Computed values

Formula  Symmetry  System  measured  Theory  Result
cubic perovskite AlLaO3  -  under uniaxial strain of +1% in the [110] direction  -  PET-OMAD-S (machine-learned potential)  lowest zone-center optical phonon frequency (negative if imaginary) 63.85 1/cm
Al3InC3  P-6m2  -  -  PET-MAD-S 1.6 (machine-learned potential)  lowest zone-center optical phonon frequency (negative if imaginary) 92.93 1/cm
H2GeMoO6  R-3  -  -  SevenNet-l3i5 (machine-learned potential)  lowest zone-center optical phonon frequency (negative if imaginary) -1538 1/cm
MoP  P-6m2  -2% uniaxial strain along [11-20]  -  PBEsol  lowest zone-center optical phonon frequency (negative if imaginary) 413.3 1/cm
SnGe8Si  Cm  -  -  PET-OMat-S (machine-learned potential)  lowest zone-center optical phonon frequency (negative if imaginary) 52.75 1/cm
MgAl2S2Se2  R-3m  -  -  MACE-MPA-0+D3(BJ) (machine-learned potential)  lowest zone-center optical phonon frequency (negative if imaginary) 45.04 1/cm
InPd  Pm-3m  uniaxial [001] strain of -1.5%, laterally clamped  -  PBEsol  lowest zone-center optical phonon frequency (negative if imaginary) 150.0 1/cm
ZrSi7C8  P3m1  -  -  r2SCAN  lowest zone-center optical phonon frequency (negative if imaginary) -32.06 1/cm
LaSrKTeO6  F-43m  -  -  SevenNet-0 (machine-learned potential)  lowest zone-center optical phonon frequency (negative if imaginary) -262.8 1/cm
Ga2Th  I4_1/amd  +1.6% biaxial (001) strain at constant perpendicular cell length  -  MACE-MPA-0 (machine-learned potential)  lowest zone-center optical phonon frequency (negative if imaginary) 52.07 1/cm
1T-HfS2  P-3m1  +1% biaxial strain in the (0001) plane  -  PBE+D3(BJ)  lowest zone-center optical phonon frequency (negative if imaginary) 154.5 1/cm
Ga2Al2AsSb3  R3m  -1.5% uniaxial strain along [0001]  -  PET-OMat-S (machine-learned potential)  lowest zone-center optical phonon frequency (negative if imaginary) 36.60 1/cm
TiKSSe  Pmm2  -  -  SevenNet-0 (machine-learned potential)  lowest zone-center optical phonon frequency (negative if imaginary) 71.62 1/cm
ScInN2  P4/mmm  -  -  SevenNet-l3i5+D3(BJ) (machine-learned potential)  lowest zone-center optical phonon frequency (negative if imaginary) 150.0 1/cm
WTe2  -  sheet, -1.6% uniaxial strain in its plane, at right angles to a shortest lattice vector  -  PBE  lowest zone-center optical phonon frequency (negative if imaginary) 118.1 1/cm
SnZnN2  P2_1/c  -  -  LDA  lowest zone-center optical phonon frequency (negative if imaginary) 75.51 1/cm
SnCdNa2  P6_3/mmc  -  -  PBE  lowest zone-center optical phonon frequency (negative if imaginary) 33.40 1/cm
RhPtAl2  P4/mmm  -2.25% biaxial strain in the (001) plane  -  PET-MAD-S 1.6 (machine-learned potential)  lowest zone-center optical phonon frequency (negative if imaginary) 89.50 1/cm
AlCl3  C2/m  +1.5% biaxial (001) strain at constant perpendicular cell length  unstrained AlCl3 (C2/m): refractive index = 1.56 (at 589 nm)  PBE+D3(BJ)  lowest zone-center optical phonon frequency (negative if imaginary) 109.0 1/cm; average high-frequency dielectric constant 3.055; long-wavelength refractive index n∞ averaged over polarisation directions 1.748
Zr2TiHfO8  I-42m  +2.25% biaxial (001) strain at constant perpendicular cell length  -  r2SCAN  lowest zone-center optical phonon frequency (negative if imaginary) 86.90 1/cm; average high-frequency dielectric constant 5.174; long-wavelength refractive index n∞ averaged over polarisation directions 2.275; birefringence Δn (ne − no) -0.178
TaLaO4  Cmmm  -  TaLaO4 (monoclinic P21/c): electronic permittivity = 4.63 (ceramic, 300 K, infrared reflectivity fit)  PBEsol  lowest zone-center optical phonon frequency (negative if imaginary) -150.2 1/cm; average high-frequency dielectric constant 5.059
ScB2N3  P3m1  lattice fixed to that of AlB2N3  -  PBEsol  lowest zone-center optical phonon frequency (negative if imaginary) -160.2 1/cm; average high-frequency dielectric constant 7.761; long-wavelength refractive index n∞ averaged over polarisation directions 2.786
B2 NiAl  Pm-3m  +0.75% biaxial strain in the (001) plane  -  MACE-MPA-0 (machine-learned potential)  lowest zone-center optical phonon frequency (negative if imaginary) 270.3 1/cm
VZr2HfO8  Amm2  -  -  MACE-MPA-0 (machine-learned potential)  lowest zone-center optical phonon frequency (negative if imaginary) -204.8 1/cm